{"formula": "FeRu(310)", "sg": "Pm-3m, #221", "xc": "r2SCAN", "work function [eV]": 4.2}
{"formula": "NiIn2O5", "sg": "P4_2/mbc, #135", "xc": "r2SCAN+U", "formation energy [eV per atom]": -1.4}
{"formula": "V2GeN", "sg": "P63/mmc", "case": "double counting: fixed, bands: pbesol, kelvin: 600", "xc": "PBEsol+DMFT at 600 K with a fixed double counting, paramagnetic", "paramagnet's gap by DMFT [eV]": 0.0, "mass enhancement by DMFT": 1.33, "electronic heat capacity coefficient γ by DMFT, per formula unit [mJ/(mol K²)]": 13.3, "paramagnet's largest lasting local moment along one axis by DMFT [μB]": 0.31, "largest instantaneous local moment along one axis by DMFT [μB]": 1.85, "measured": "V2GeN (P63/mmc): band gap = 0 eV (metallic, no gap)"}
{"formula": "AuSbO", "sg": "Imma, #74", "xc": "r2SCAN+rVV10", "volume [Å³ per atom]": 21}